Within optPBE-vdW, GaTe (Fmm2) is found to have a volume of 32.7 Å³/atom. As measured, GaTe (C2/m) has a volume of 29.94 Å³/atom (diffraction).

ZnLiNaSiSe4 (Pc) was studied in HSE, where its electron band mass equals 0.29 m_0.